Simulation summary

tetragonal MgZnO2 (P-4m2, #115), +1.8% shear strain between [100] and [001] / LDA (remark: without LO-TO splitting) / highest-frequency Γ mode without LO–TO splitting 561 cm⁻¹
rock-salt RbI (Fm-3m) / LDA (remark: without LO-TO splitting) / highest-frequency Γ mode without LO–TO splitting 86 cm⁻¹; vs measured: RbI (Fm-3m): highest zone-centre phonon 76 cm⁻¹ (film, far-infrared transmission)
AlN (Fm-3m), -3% biaxial strain in the (001) plane / MEAM (force field) (remark: without LO-TO splitting) / highest-frequency Γ mode without LO–TO splitting 617 cm⁻¹; vs measured: AlN (F-43m): highest zone-centre phonon 646 cm⁻¹ (film, infrared spectroscopic ellipsometry)
rhombohedral YInN2 (R-3m, #166) / SevenNet-l3i5 (machine-learned potential) (remark: without LO-TO splitting) / highest-frequency Γ mode without LO–TO splitting 546 cm⁻¹
B2NP (P-6m2) / LDA (remark: without LO-TO splitting) / highest-frequency Γ mode without LO–TO splitting 1373 cm⁻¹
TiS2 (P-3m1), +2.4% biaxial strain in the (0001) plane, other dimensions held / GFN1-xTB (tight binding) (remark: doubtful: it relaxed to a cell whose proportions differ from the given one's by over 8%; without LO-TO splitting) / highest-frequency Γ mode without LO–TO splitting 300 cm⁻¹
rock-salt CaTe (Fm-3m) / revPBE (remark: without LO-TO splitting) / highest-frequency Γ mode without LO–TO splitting 141 cm⁻¹
hexagonal Ag2O, +3% biaxial strain in the (0001) plane / PBEsol (remark: without LO-TO splitting) / highest-frequency Γ mode without LO–TO splitting 317 cm⁻¹; vs measured: unstrained Ag2O (Pn-3m): highest zone-centre phonon 540 cm⁻¹ (powder, 300 K, far-infrared absorption)
trigonal Al2AsSb (P3m1, #156) / PBEsol (remark: without LO-TO splitting) / highest-frequency Γ mode without LO–TO splitting 354 cm⁻¹
ZnSiO3 (C2/m), +3% uniaxial strain along [010], other dimensions held / PET-MAD-S 1.6+D3(BJ) (machine-learned potential) (remark: without LO-TO splitting) / highest-frequency Γ mode without LO–TO splitting 915 cm⁻¹
trigonal YAl3In2N6 (P3m1, #156) / PET-MAD-S 1.6 (machine-learned potential) (remark: without LO-TO splitting) / highest-frequency Γ mode without LO–TO splitting 728 cm⁻¹
orthorhombic Y2BiTaO7 (Imma, #74) / MACE-MPA-0 (machine-learned potential) (remark: without LO-TO splitting) / highest-frequency Γ mode without LO–TO splitting 955 cm⁻¹
hexagonal AgAl3 (P-6m2, #187) / LDA (remark: without LO-TO splitting) / highest-frequency Γ mode without LO–TO splitting 319 cm⁻¹
hexagonal HfWN2 (P-6m2, #187) / PBE (remark: without LO-TO splitting) / highest-frequency Γ mode without LO–TO splitting 566 cm⁻¹
trigonal LuInGa2O6 (P-3m1, #164), -3% biaxial strain in the (0001) plane, other dimensions held / PBEsol (remark: without LO-TO splitting) / highest-frequency Γ mode without LO–TO splitting 724 cm⁻¹
cubic Ca3Al (Fm-3m, #225) / PET-MAD-S 1.6 (machine-learned potential) (remark: without LO-TO splitting) / highest-frequency Γ mode without LO–TO splitting 200 cm⁻¹
cubic TiGe (F-43m, #216) / PBE (remark: without LO-TO splitting) / highest-frequency Γ mode without LO–TO splitting 243 cm⁻¹
trigonal LaYO3 (P-3m1, #164), +0.5% biaxial strain in the (10-10) plane / r2SCAN (remark: without LO-TO splitting) / highest-frequency Γ mode without LO–TO splitting 548 cm⁻¹
trigonal Ga3Al3PAs5 (P3m1, #156) / GFN1-xTB (tight binding) (remark: without LO-TO splitting) / highest-frequency Γ mode without LO–TO splitting 404 cm⁻¹
tetragonal Sr2PH (P4/mmm, #123) / PET-MAD-S 1.6 (machine-learned potential) (remark: without LO-TO splitting) / highest-frequency Γ mode without LO–TO splitting 875 cm⁻¹
tetragonal Ba2ZrSnO6 (P4/mmm, #123) / PBEsol (remark: without LO-TO splitting) / highest-frequency Γ mode without LO–TO splitting 713 cm⁻¹
trigonal Ga8Te2Se5S (P3m1, #156) / PET-MAD-S 1.6+D3(BJ) (machine-learned potential) (remark: without LO-TO splitting) / highest-frequency Γ mode without LO–TO splitting 316 cm⁻¹
rhombohedral Sb2Se2Te (R-3m, #166), +3% biaxial strain in the (0001) plane / PBE+D3(BJ) (remark: without LO-TO splitting) / highest-frequency Γ mode without LO–TO splitting 180 cm⁻¹
orthorhombic Ge3SiO8 (Cmmm, #65), +2% biaxial strain in the (001) plane / PBEsol (remark: without LO-TO splitting) / highest-frequency Γ mode without LO–TO splitting 809 cm⁻¹
orthorhombic In3GaPAs3 (Pmm2, #25) / WC (remark: without LO-TO splitting) / highest-frequency Γ mode without LO–TO splitting 315 cm⁻¹
HfCrN2 (P-6m2) / PET-OMat-S (machine-learned potential) (remark: without LO-TO splitting) / highest-frequency Γ mode without LO–TO splitting 613 cm⁻¹
LaYAl2O6 (P4/mmm), -1.6% uniaxial strain along [001] / SevenNet-l3i5 (machine-learned potential) (remark: without LO-TO splitting) / highest-frequency Γ mode without LO–TO splitting 737 cm⁻¹
trigonal ZrSnS4 (P-3m1, #164) / PBE+D3(BJ) (remark: without LO-TO splitting) / highest-frequency Γ mode without LO–TO splitting 352 cm⁻¹
zincblende BP (F-43m, #216) / LDA (remark: without LO-TO splitting) / highest-frequency Γ mode without LO–TO splitting 828 cm⁻¹; vs measured: highest zone-centre phonon 794 cm⁻¹ (zinc blende, 300 K, Raman scattering)
tetragonal LiBi (P4/mmm, #123) / CHGNet 0.3.0 (machine-learned potential) (remark: without LO-TO splitting) / highest-frequency Γ mode without LO–TO splitting 147 cm⁻¹
antifluorite Li2S (Fm-3m, #225) / PBE (remark: without LO-TO splitting) / highest-frequency Γ mode without LO–TO splitting 373 cm⁻¹; vs measured: highest zone-centre phonon 373 cm⁻¹ (powder, Raman spectroscopy)
rhombohedral K4Cl3Br (R-3m, #166), +3% biaxial strain in the (0001) plane, other dimensions held / PBEsol (remark: without LO-TO splitting) / highest-frequency Γ mode without LO–TO splitting 173 cm⁻¹